Relaxed structures from a DFT study of Fe on Hf's site in HfO2 (P42/nmc)

They can include metastable forms and reference structures, such as a clean host or a free molecule. Learned potentials proposed many of the starting structures, and made any amorphous part.

A periodic cell (FeHf19O40, charge -4), relaxed in DD-RSH-CAM with forces of up to 0.12 eV/Å left:
60
Lattice="3.5764 7.1528 -5.2019 3.5764 7.1528 5.2019 7.1528 -3.5764 -5.2019" pbc="T T T"
O 9.77 2.725 -8.083
O 7.998 4.531 -7.52
Hf 9.921 4.541 -6.699
Hf 6.285 4.451 -6.321
O 9.462 6.303 -5.756
O 6.297 2.524 -5.465
O 9.802 2.841 -5.465
O 6.407 6.354 -5.473
O 13.323 9.675 -5.456
O 8.07 8.261 -5.076
O 11.402 7.979 -4.909
O 8.243 0.913 -4.814
O 7.856 4.452 -4.817
O 4.734 4.441 -4.687
Hf 8.006 -1.066 -4.068
Hf 4.446 2.454 -4.055
Hf 8.091 6.431 -4.068
Hf 11.624 9.837 -3.969
Hf 8.047 2.683 -3.848
Hf 11.873 6.273 -3.773
Hf 4.556 6.212 -3.701
Hf 7.965 9.883 -3.704
O 6.239 -0.885 -3.087
O 9.855 6.243 -3.085
O 6.426 6.016 -2.933
O 9.902 9.79 -2.882
O 6.095 10.077 -2.932
O 9.998 2.625 -2.835
O 6.099 2.74 -2.834
O 2.912 2.903 -2.691
O 8.078 8.043 -2.58
O 4.442 8.05 -2.578
O 4.443 0.794 -2.436
O 7.947 1.151 -2.262
O 8.149 4.211 -2.264
O 11.674 7.982 -2.313
O 4.47 4.881 -2.006
O 8.052 11.212 -2.007
Hf 9.75 7.977 -1.497
Hf 2.684 0.894 -1.367
Hf 6.351 4.552 -1.398
Hf 6.172 11.544 -1.4
Hf 6.196 1.038 -1.269
Hf 9.9 4.33 -1.272
Hf 2.659 4.492 -1.119
O 10.208 6.215 -0.552
O 2.537 2.587 -0.271
O 6.342 2.845 -0.252
Fe 6.259 8.05 -0.153
O 6.219 6.113 -0.098
O 6.299 9.988 -0.095
O 0.871 0.68 0.126
O 8.235 7.829 0.084
O 4.283 8.269 0.084
O 8.26 4.541 0.287
O 4.209 4.502 0.516
Hf 4.497 6.49 1.146
Hf 7.799 6.247 1.427
O 6.033 6.039 2.509
O 4.502 8.147 2.767

A periodic cell (FeHf19O40, charge -4, net moment 4 μB), relaxed in DD-RSH-CAM with forces of up to 0.11 eV/Å left:
60
Lattice="3.5764 7.1528 -5.2019 3.5764 7.1528 5.2019 7.1528 -3.5764 -5.2019" pbc="T T T"
O 9.828 2.835 -8.096
O 7.943 4.42 -7.514
Hf 9.901 4.537 -6.687
Hf 6.259 4.478 -6.278
O 9.435 6.323 -5.809
O 6.378 6.39 -5.464
O 6.356 2.545 -5.442
O 9.742 2.82 -5.441
O 13.32 9.637 -5.402
O 8.134 8.268 -4.992
O 11.467 7.973 -4.936
O 8.233 0.88 -4.811
O 7.866 4.485 -4.813
O 4.745 4.417 -4.638
Hf 8.005 -1.064 -4.077
Hf 8.091 6.429 -4.077
Hf 4.45 2.399 -4.022
Hf 8.048 2.683 -3.861
Hf 11.624 9.836 -3.872
Hf 11.889 6.251 -3.793
Hf 4.565 6.194 -3.7
Hf 7.955 9.901 -3.701
O 6.221 -1.129 -3.152
O 9.875 6.493 -3.15
O 6.432 6.068 -2.892
O 9.843 9.683 -2.894
O 6.088 10.026 -2.891
O 9.974 2.583 -2.791
O 6.122 2.783 -2.79
O 2.912 2.916 -2.67
O 4.547 0.78 -2.413
O 4.577 8.017 -2.437
O 7.942 8.077 -2.436
O 7.911 1.079 -2.294
O 8.186 4.287 -2.295
O 11.729 8.098 -2.31
O 4.482 4.887 -1.968
O 8.038 11.207 -1.969
Hf 2.683 0.894 -1.526
Hf 9.77 7.98 -1.486
Hf 6.392 4.569 -1.372
Hf 6.129 11.526 -1.373
Hf 6.217 1.103 -1.185
Hf 9.879 4.263 -1.186
Fe 6.26 8.048 -1.212
Hf 2.685 4.463 -1.076
O 10.236 6.195 -0.605
O 2.566 2.551 -0.262
O 6.349 2.882 -0.198
O 6.191 6.197 -0.116
O 6.328 9.9 -0.114
O 8.334 7.818 0.149
O 4.185 8.279 0.149
O 0.809 0.673 0.209
O 8.2 4.546 0.264
O 4.198 4.525 0.565
Hf 4.493 6.544 1.179
Hf 7.783 6.268 1.408
O 6.031 6.026 2.531
O 4.396 8.161 2.789

A periodic cell (FeHf19O40, charge -3, net moment 1 μB), relaxed in DD-RSH-CAM with forces of up to 0.10 eV/Å left:
60
Lattice="3.5764 7.1528 -5.2019 3.5764 7.1528 5.2019 7.1528 -3.5764 -5.2019" pbc="T T T"
O 9.801 2.54 -8.105
O 8.137 4.557 -7.492
Hf 9.938 4.483 -6.538
Hf 6.351 4.461 -6.422
O 9.713 6.267 -5.568
O 6.422 2.615 -5.549
O 9.645 2.742 -5.55
O 6.32 6.323 -5.457
O 13.429 9.726 -5.484
O 8.069 8.135 -5.035
O 4.647 4.425 -4.895
O 8.162 0.851 -4.829
O 7.914 4.505 -4.823
O 11.367 8.034 -4.842
Hf 8.081 -1.02 -3.963
Hf 8.038 6.375 -3.963
Hf 4.347 2.648 -3.864
Hf 8.036 2.678 -3.887
Hf 4.494 6.229 -3.857
Hf 11.656 6.217 -3.864
Hf 11.619 9.819 -3.918
Hf 8.039 9.853 -3.868
O 6.321 -0.699 -2.933
O 6.171 2.646 -2.926
O 9.909 2.716 -2.924
O 6.299 6.042 -2.931
O 9.793 6.056 -2.931
O 9.87 10.017 -2.904
O 6.241 10.066 -2.933
O 2.643 2.814 -2.743
O 4.373 8.02 -2.536
O 8.175 8.084 -2.549
O 4.424 0.916 -2.38
O 4.422 4.476 -2.283
O 11.531 7.999 -2.296
O 8.108 11.672 -2.293
O 8.058 1.133 -2.211
O 8.032 4.24 -2.205
Hf 6.216 4.536 -1.377
Hf 6.304 11.595 -1.399
Hf 2.687 0.891 -1.319
Hf 6.255 0.964 -1.312
Hf 9.84 4.402 -1.317
Hf 9.742 8.016 -1.327
Hf 2.59 4.48 -1.226
O 9.958 6.233 -0.355
Fe 6.243 8.083 -0.372
O 6.241 2.798 -0.284
O 2.632 2.617 -0.248
O 6.305 6.132 -0.116
O 6.207 10.008 -0.144
O 0.883 0.799 0.17
O 4.298 8.018 0.224
O 8.202 8.033 0.226
O 4.302 4.519 0.305
O 8.288 4.472 0.361
Hf 4.581 6.263 1.352
Hf 8.06 6.254 1.353
O 6.312 6.182 2.435
O 4.524 8.031 2.822

A periodic cell (FeHf19O40, charge -3, net moment 3 μB), relaxed in DD-RSH-CAM with forces of up to 0.12 eV/Å left:
60
Lattice="3.5764 7.1528 -5.2019 3.5764 7.1528 5.2019 7.1528 -3.5764 -5.2019" pbc="T T T"
O 9.806 2.791 -8.091
O 7.962 4.469 -7.525
Hf 9.871 4.535 -6.63
Hf 6.261 4.464 -6.333
O 9.445 6.338 -5.765
O 6.324 2.582 -5.458
O 9.777 2.787 -5.466
O 6.369 6.334 -5.456
O 13.346 9.675 -5.437
O 8.057 8.233 -4.981
O 11.494 7.984 -4.939
O 8.181 0.901 -4.842
O 7.916 4.468 -4.841
O 4.695 4.43 -4.68
Hf 7.996 -1.018 -4.042
Hf 4.481 2.446 -4.033
Hf 8.103 6.383 -4.044
Hf 8.049 2.684 -3.855
Hf 11.629 9.835 -3.906
Hf 11.848 6.282 -3.787
Hf 4.543 6.197 -3.712
Hf 7.989 9.903 -3.708
O 6.224 -1.065 -3.097
O 9.871 6.44 -3.094
O 6.407 6.12 -2.878
O 9.875 9.741 -2.877
O 6.118 9.981 -2.884
O 9.941 2.617 -2.827
O 6.16 2.748 -2.821
O 2.889 2.863 -2.72
O 4.465 0.8 -2.393
O 4.51 8.011 -2.399
O 8.02 8.097 -2.393
O 7.933 1.026 -2.291
O 8.165 4.339 -2.293
O 11.718 8.06 -2.323
O 4.491 4.833 -2.015
O 8.032 11.251 -2.009
Fe 6.265 8.049 -1.416
Hf 9.809 7.988 -1.418
Hf 2.685 0.895 -1.341
Hf 6.379 4.591 -1.333
Hf 6.144 11.502 -1.336
Hf 6.2 1.068 -1.239
Hf 9.898 4.297 -1.238
Hf 2.686 4.475 -1.126
O 10.218 6.184 -0.56
O 2.56 2.605 -0.258
O 6.315 2.841 -0.228
O 6.201 6.258 -0.143
O 6.317 9.84 -0.137
O 0.871 0.709 0.219
O 8.379 7.833 0.229
O 4.139 8.272 0.223
O 8.17 4.536 0.261
O 4.246 4.516 0.523
Hf 4.466 6.505 1.163
Hf 7.827 6.239 1.413
O 6.054 6.078 2.479
O 4.477 8.143 2.807

A periodic cell (FeHf19O40, charge -4, net moment 2 μB), relaxed in DD-RSH-CAM:
60
Lattice="3.5764 7.1528 -5.2019 3.5764 7.1528 5.2019 7.1528 -3.5764 -5.2019" pbc="T T T"
O 9.807 2.56 -8.129
O 8.128 4.554 -7.501
Hf 9.938 4.482 -6.584
Hf 6.359 4.46 -6.413
O 6.437 2.592 -5.579
O 9.558 2.751 -5.602
O 9.599 6.269 -5.636
O 6.342 6.339 -5.462
O 13.424 9.69 -5.501
O 8.065 8.175 -5.066
O 4.719 4.425 -4.908
O 8.179 0.841 -4.821
O 7.862 4.502 -4.8
O 11.24 8.03 -4.841
Hf 8.08 -1.056 -3.997
Hf 8.063 6.403 -4.005
Hf 4.323 2.61 -3.934
Hf 8.033 2.673 -3.903
Hf 4.52 6.203 -3.857
Hf 11.704 6.209 -3.877
Hf 11.628 9.801 -3.938
Hf 8.053 9.882 -3.874
O 6.33 -0.722 -2.965
O 9.931 2.694 -2.96
O 9.788 6.04 -2.954
O 6.144 2.65 -2.945
O 6.335 6.055 -2.935
O 6.237 10.05 -2.944
O 9.885 10.022 -2.924
O 2.679 2.818 -2.714
O 4.395 8.012 -2.559
O 8.195 8.094 -2.587
O 4.419 0.89 -2.415
O 4.414 4.538 -2.302
O 11.548 8.003 -2.317
O 8.132 11.638 -2.325
O 8.038 1.149 -2.219
O 8.048 4.182 -2.198
Hf 6.31 11.618 -1.482
Hf 6.219 4.52 -1.435
Hf 9.755 7.99 -1.357
Hf 2.697 0.894 -1.339
Hf 6.235 0.979 -1.325
Hf 9.859 4.379 -1.332
Hf 2.59 4.477 -1.22
O 10.051 6.212 -0.409
O 2.602 2.604 -0.256
O 6.215 2.827 -0.293
Fe 6.215 8.125 -0.218
O 6.337 6.013 -0.092
O 6.18 10.163 -0.107
O 0.879 0.758 0.146
O 4.178 8.026 0.227
O 8.267 7.977 0.222
O 4.23 4.531 0.291
O 8.384 4.463 0.367
Hf 4.63 6.3 1.308
Hf 8.042 6.229 1.356
O 6.312 6.167 2.462
O 4.536 8.023 2.802

A periodic cell (FeHf19O40, charge -3, net moment 5 μB), relaxed in DD-RSH-CAM with forces of up to 0.10 eV/Å left:
60
Lattice="3.5764 7.1528 -5.2019 3.5764 7.1528 5.2019 7.1528 -3.5764 -5.2019" pbc="T T T"
O 9.808 2.801 -8.1
O 7.944 4.442 -7.548
Hf 9.868 4.531 -6.652
Hf 6.254 4.468 -6.338
O 9.447 6.341 -5.801
O 6.324 2.579 -5.466
O 9.777 2.781 -5.466
O 6.385 6.336 -5.474
O 13.361 9.661 -5.435
O 11.498 7.984 -4.967
O 8.063 8.235 -4.998
O 8.169 0.894 -4.863
O 7.933 4.465 -4.868
O 4.721 4.426 -4.67
Hf 7.99 -1.025 -4.069
Hf 8.107 6.381 -4.067
Hf 4.489 2.443 -4.048
Hf 8.049 2.678 -3.88
Hf 11.626 9.834 -3.902
Hf 11.857 6.281 -3.806
Hf 4.537 6.195 -3.716
Hf 7.981 9.895 -3.716
O 6.214 -1.122 -3.14
O 9.884 6.486 -3.14
O 6.413 6.107 -2.901
O 9.865 9.715 -2.897
O 6.105 9.986 -2.899
O 9.938 2.604 -2.825
O 6.16 2.763 -2.823
O 2.896 2.856 -2.73
O 4.478 0.792 -2.41
O 4.521 8 -2.406
O 8.001 8.092 -2.403
O 7.914 1.018 -2.319
O 8.186 4.352 -2.323
O 11.73 8.075 -2.344
O 4.493 4.847 -2.007
O 8.028 11.245 -2.008
Hf 2.684 0.892 -1.366
Hf 6.399 4.589 -1.361
Fe 6.261 8.045 -1.399
Hf 9.806 7.982 -1.449
Hf 6.123 11.501 -1.359
Hf 6.197 1.089 -1.237
Hf 9.902 4.271 -1.237
Hf 2.69 4.468 -1.135
O 10.228 6.172 -0.6
O 2.564 2.599 -0.27
O 6.313 2.852 -0.231
O 6.196 6.241 -0.148
O 6.326 9.849 -0.146
O 0.884 0.7 0.201
O 8.173 4.53 0.232
O 8.376 7.825 0.208
O 4.147 8.267 0.206
O 4.223 4.512 0.532
Hf 4.458 6.495 1.153
Hf 7.819 6.233 1.394
O 6.05 6.081 2.471
O 4.467 8.145 2.79

A periodic cell (FeHf19O40, charge -4), relaxed in DD-RSH-CAM with forces of up to 0.24 eV/Å left:
60
Lattice="3.5764 7.1528 -5.2019 3.5764 7.1528 5.2019 7.1528 -3.5764 -5.2019" pbc="T T T"
O 9.838 2.206 -8.34
O 8.225 4.441 -7.653
Hf 6.308 4.497 -6.511
Hf 9.856 4.753 -6.391
O 9.51 2.772 -5.785
O 13.7 9.742 -5.691
O 6.496 2.694 -5.607
O 6.043 6.251 -5.522
O 9.632 6.536 -5.313
O 8.004 4.643 -4.986
O 11.667 8.132 -5.016
O 8.002 0.811 -4.899
O 4.588 4.31 -4.885
O 7.612 8.036 -4.725
Hf 8.101 2.735 -4.054
Hf 4.484 6.257 -4.026
Hf 11.603 6.288 -4.036
Hf 7.989 9.84 -3.917
Hf 8.089 -0.959 -3.759
Hf 11.562 9.801 -3.792
Hf 4.367 2.619 -3.692
Hf 8.064 6.338 -3.719
O 9.902 3.006 -3.195
O 9.777 10.224 -2.97
O 6.334 2.666 -2.937
O 6.194 6.01 -2.909
O 9.93 6.01 -2.869
O 6.222 -0.687 -2.819
O 2.51 2.733 -2.734
O 6.292 9.809 -2.724
O 4.184 7.868 -2.561
O 8.261 1.17 -2.412
O 8.354 8.045 -2.428
O 11.418 8.101 -2.366
O 8.043 4.461 -2.341
O 8.007 11.793 -2.282
O 4.45 4.228 -2.187
O 4.493 1.191 -2.069
Hf 9.912 4.353 -1.459
Hf 6.481 0.96 -1.439
Hf 6.267 4.48 -1.352
Hf 2.598 4.495 -1.324
Fe 5.344 8.784 -1.28
Hf 2.698 0.948 -1.174
Hf 6.299 11.412 -1.169
Hf 9.786 7.965 -1.093
O 6.101 2.636 -0.258
O 9.768 6.108 -0.263
O 2.629 2.745 -0.161
O 6.334 6.042 -0.07
O 6.362 9.759 0.028
O 0.917 0.959 0.223
O 8.175 4.246 0.168
O 4.324 8.005 0.233
O 4.217 4.559 0.346
O 8.343 8.01 0.519
Hf 8.086 6.063 1.149
Hf 4.678 6.256 1.393
O 6.477 6.249 2.423
O 4.612 7.892 2.847

A periodic cell (FeHf19O40, charge -4, net moment 4 μB), relaxed in DD-RSH-CAM with forces of up to 0.12 eV/Å left:
60
Lattice="3.5764 7.1528 -5.2019 3.5764 7.1528 5.2019 7.1528 -3.5764 -5.2019" pbc="T T T"
O 9.811 2.289 -8.377
O 8.167 4.384 -7.603
Hf 6.284 4.493 -6.493
Hf 9.901 4.753 -6.431
O 9.54 2.753 -5.771
O 13.672 9.8 -5.725
O 6.432 2.682 -5.563
O 6.053 6.29 -5.544
O 9.574 6.5 -5.301
O 7.938 4.613 -4.955
O 11.698 8.153 -5.027
O 7.97 0.773 -4.941
O 4.535 4.352 -4.918
O 7.613 8.087 -4.599
Hf 8.066 2.697 -4.086
Hf 4.446 6.321 -4.078
Hf 11.611 6.275 -4.141
Hf 7.995 9.991 -3.998
Hf 11.478 9.815 -3.782
Hf 4.384 2.659 -3.692
Hf 8.05 6.301 -3.698
Hf 8.101 -0.904 -3.614
O 9.869 3.035 -3.201
O 6.348 2.729 -2.891
O 6.121 5.997 -2.921
O 9.961 6.124 -2.867
O 9.684 10.009 -2.86
O 6.182 -0.749 -2.81
O 2.494 2.741 -2.788
O 6.357 9.861 -2.742
O 8.255 1.152 -2.491
O 4.292 7.889 -2.521
O 11.415 8.152 -2.365
O 8.049 4.57 -2.291
O 7.985 11.795 -2.337
O 4.412 4.223 -2.205
O 8.058 7.743 -2.112
O 4.486 1.166 -2.048
Hf 9.934 4.402 -1.49
Hf 6.499 0.914 -1.418
Hf 2.532 4.529 -1.429
Fe 6.148 8.021 -1.361
Hf 6.23 4.503 -1.32
Hf 6.277 11.388 -1.183
Hf 2.715 1.026 -1.125
Hf 9.758 7.937 -1.113
O 9.691 6.083 -0.275
O 6.112 2.596 -0.226
O 2.748 2.86 -0.2
O 6.362 6.298 -0.198
O 6.386 9.699 -0.026
O 0.949 1.053 0.243
O 7.955 4.289 0.217
O 4.256 8.01 0.233
O 4.506 4.636 0.265
O 8.391 8.035 0.574
Hf 8.065 6.101 1.149
Hf 4.644 6.324 1.398
O 6.438 6.173 2.37
O 4.639 7.906 2.859
